DFT results

| formula | space group | system | functional | remark | result | lab value |
|---|---|---|---|---|---|---|
| ZrTaCoSi2 | I-4m2 | -3% biaxial strain in the (001) plane | DFT (PBEsol) | - | DOS within ~0.2 eV of EF 0.787 states/eV per atom; electron spin polarization in an energy window around EF 6.47 %; maximum atom-resolved spin moment 1.060 Bohr magnetons | - |
| In3Ga2AlSb6 | P3m1 | - | PET-OMat-S (machine-learned potential) | - | atomic volume 33.3 Å³ per atom | - |
| arsenic | Cmce | +3% uniaxial strain along [001] | DFT (LDA) | - | DOS within ~0.2 eV of EF 0.087 states/eV per atom; strain energy 1.720 meV per atom; stress along the uniaxial loading direction (positive for tension) 0.815 GPa | - |
| SnMoS4 | P-6m2 | +4.5% uniaxial strain along [0001] | r2SCAN+rVV10 | without LO-TO splitting | top zone-centre optical mode 432 1/cm | - |
| RuCo2Ni2Si10 | R-3m | - | SevenNet-0 (machine-learned potential) | without LO-TO splitting | top zone-centre optical mode 376 1/cm | - |
| Be2PI | P3m1 | - | hybrid DFT (HSE06) | - | calculated band-gap energy 2.32 eV | - |
| Sn2ZrHfO6 | R3m | - | DFT (PBEsol) | - | density 6.987 g/cm³; average nearest-neighbor distance 2.060 Å; cell length a 5.861 Å; cell length c 14.46 Å; average Hf-site bond length (6 nearest neighbors) 2.098 Å | - |
| PbSrTi2O6 | P4mm | - | MACE-MPA-0 (machine-learned potential) | - | minimum optical phonon frequency ω_min at the Γ point (imaginary modes negative) -78.42 1/cm | - |
| Mg2CdAsCl3 | P4/mmm | - | PET-OMAD-S (machine-learned potential) | - | elastic stiffness constant C44 26.32 GPa | - |
| Mo2Si5C7 | R3m | at 2 GPa | DFT (PBEsol) | - | cell length a 3.082 Å; cell length c 55.51 Å; density 4.543 g/cm³; average nearest-neighbor distance 1.904 Å; smallest first-neighbour distance of silicon 1.880 Å; longest center-to-vertex distance in the Si coordination polyhedron 1.907 Å | - |
| dipotassium sulfide | P63/mmc | - | HSE06@PBE | - | calculated band-gap energy 3.64 eV | - |
| YSc | P-6m2 | -2.4% biaxial strain in the (0001) plane | DFT (PBE) | - | minimum optical phonon frequency ω_min at the Γ point (imaginary modes negative) 104.9 1/cm | - |
| rock-salt lanthanum monosulfide | - | - | WC | - | DOS within ~0.2 eV of EF 0.550 states/eV per atom; Fermi velocity averaged over the Fermi surface 7.181 10⁵ m/s | - |
| Fe3C2 | I4/mmm | +1.5% biaxial strain in the (001) plane, other dimensions held | DFT (PBE) | doubtful | strain energy 6.663 meV per atom | - |
| AsI3 | R-3 | at 1 GPa | r2SCAN+D3(BJ) | - | atomic volume 35.3 Å³ per atom | AsI3 (R-3) at ambient pressure: volume 40.19 Å³/atom (diffraction) |
| CdZn5S6 | P3m1 | - | DFT (PBEsol) | - | atomic volume 20.1 Å³ per atom | - |